With DFT (PBEsol), we obtain for NiAl2 [I4/mmm] (+0.5% isotropic strain within the (001) plane) (remark: without LO-TO splitting) a top zone-centre optical mode of 454 cm^-1.
Calculations on SnSiO4 [C2] with MACE-MPA-0 (machine-learned potential) (remark: without LO-TO splitting) yield a top zone-centre optical mode of 1106 cm^-1.
With PET-OMat-S (machine-learned potential), we obtain for Mo2CoNi [Pmmm] (remark: without LO-TO splitting) a top zone-centre optical mode of 238 cm^-1.
Calculations on ordered Si0.5Sn0.5 [Fmmm] (-3.6% isotropic strain within the (010) plane) with PET-OMat-S (machine-learned potential) (remark: without LO-TO splitting) yield a top zone-centre optical mode of 446 cm^-1.
Calculations on Ga3PSb2 [Imm2] (-2.4% isotropic strain within the (010) plane) with DFT (PBEsol) (remark: without LO-TO splitting) yield a top zone-centre optical mode of 356 cm^-1.
With SevenNet-l3i5 (machine-learned potential), we obtain for Ba3HfO5 [I4/mcm] (remark: without LO-TO splitting) a top zone-centre optical mode of 749 cm^-1.
Calculations on zircon-type LuVO4 (+4.5% strain applied along the [001] axis) with DFT (PBE) (remark: without LO-TO splitting) yield a top zone-centre optical mode of 873 cm^-1. When unstrained LuVO4 (I41/amd) is measured, the highest zone-centre phonon is 901 cm⁻¹ (Raman).
With Stillinger-Weber (force field), we obtain for ordered CdS0.5Se0.5 [P3m1] (-3% isotropic strain within the (0001) plane) (remark: without LO-TO splitting) a top zone-centre optical mode of 376 cm^-1.
Calculations on ordered Sn0.25Si0.25Ge0.5 [P3m1] (-2.4% strain applied along the [11-20] axis) with PET-MAD-S 1.6+D3(BJ) (machine-learned potential) (remark: without LO-TO splitting) yield a top zone-centre optical mode of 393 cm^-1.
Calculations on TiTa [Cmmm] with PET-OMat-S (machine-learned potential) (remark: without LO-TO splitting) yield a top zone-centre optical mode of 166 cm^-1.
Calculations on GaAlSb2 [P-4m2] (+1% uniaxial strain along [110]) with DFT (PBE) (remark: without LO-TO splitting) yield a top zone-centre optical mode of 313 cm^-1.
Calculations on In4TeSe2S [P3m1] with r2SCAN+rVV10 (remark: without LO-TO splitting) yield a top zone-centre optical mode of 254 cm^-1.
Calculations on wurtzite GaN [P63mc] (+3% biaxial strain in the (11-20) plane) with DFT (PBEsol) (remark: without LO-TO splitting) yield a top zone-centre optical mode of 633 cm^-1. In experiments on unstrained GaN (P63mc), the highest zone-centre phonon is 692 cm⁻¹ (300 K, inelastic x-ray scattering).
With MACE-MPA-0 (machine-learned potential), we obtain for GdInGa2O6 [Cm] (remark: without LO-TO splitting) a top zone-centre optical mode of 639 cm^-1.
Calculations on PdNi5GeSi5 [Pmm2] with MACE-MPA-0 (machine-learned potential) (remark: doubtful; without LO-TO splitting) yield a top zone-centre optical mode of 347 cm^-1.
With PET-OMat-S (machine-learned potential), we obtain for ZrVSe4 [P4/mmm] (remark: without LO-TO splitting) a top zone-centre optical mode of 185 cm^-1.
Calculations on GeBi4Te7 [P-3m1] (-2.25% [1-100] uniaxial strain, lateral dimensions fixed) with GFN1-xTB (tight binding) (remark: without LO-TO splitting) yield a top zone-centre optical mode of 198 cm^-1.
Calculations on TiMoN2 [P-3m1] with DFT (PBE) (remark: without LO-TO splitting) yield a top zone-centre optical mode of 593 cm^-1.
With PBE+D4, we obtain for Se [P3_121] (under an applied pressure of 1.5 GPa) (remark: without LO-TO splitting) a top zone-centre optical mode of 201 cm^-1. As measured, Se (trigonal, P3121) at ambient pressure has a highest zone-centre phonon of 237 cm⁻¹ (A1 Raman).
With PET-MAD-S 1.6+D3(BJ) (machine-learned potential), we obtain for Bi2Sb2Se3Te3 [Cm] (under an applied pressure of 3 GPa) (remark: without LO-TO splitting) a top zone-centre optical mode of 198 cm^-1.
Calculations on Na4SbTaAs4 [I222] with PET-MAD-S 1.6 (machine-learned potential) (remark: without LO-TO splitting) yield a top zone-centre optical mode of 259 cm^-1.
With rev-vdW-DF2, we obtain for Nb2CuAl [Pmmm] (remark: without LO-TO splitting) a top zone-centre optical mode of 341 cm^-1.
Calculations on SnCdZn2O4 [Pm] with MACE-MPA-0 (machine-learned potential) (remark: without LO-TO splitting) yield a top zone-centre optical mode of 495 cm^-1.
Calculations on Ti2Pt2GeSi [P-4m2] (-0.75% isotropic strain within the (001) plane) with DFT (PBEsol) (remark: without LO-TO splitting) yield a top zone-centre optical mode of 338 cm^-1.